We ran rigid-ion Morse (force field) on Ba3ZrTi2O9 in #99 (-2% biaxial strain in the (001) plane) (remark: doubtful) and found that its energy relative to the unstrained cell is 10.71 meV/atom and its mean in-plane stress, positive in tension is -6.584 GPa.
When a sheet of Zr2VSe6 is calculated with DFT-PBE, the density of states within about 0.2 eV of the Fermi level is 0.557 states/eV per atom, the spin polarisation near the Fermi level is 84.74 % and the largest spin moment on one atom is 1.182 μB.
When HfSSe in #156 is calculated with rVV10, the volume is 24.2 Å³/atom.
When zinc-blende GaAs in F-43m (-1% biaxial strain in the (001) plane) is calculated with bond-order (force field), the volume is 22.5 Å³/atom. In experiments on unstrained GaAs (F-43m), the volume is 22.59 Å³/atom (diffraction).
When Mg2HfSiO6 in #146 is calculated with HSE06@PBE, the calculated smallest direct gap is 6.697 eV.
We ran DFT-PBE on MgZnSe2 in #156 (remark: without LO-TO splitting) and found that its highest zone-center phonon is 281 cm-1.
When B4NP3 in Pmm2 is calculated with GFN1-xTB (tight binding), the lowest optical phonon at the zone centre (negative if imaginary) is 241.4 cm⁻¹.
When ferruccite (sodium fluoroborate) is calculated with DFT-PBE (remark: doubtful), the lattice constant b is 6.314 Å. When it is measured, a = 6.842, b = 6.272, c = 6.795 Å (293 K, synchrotron powder XRD, on the paper's own axes).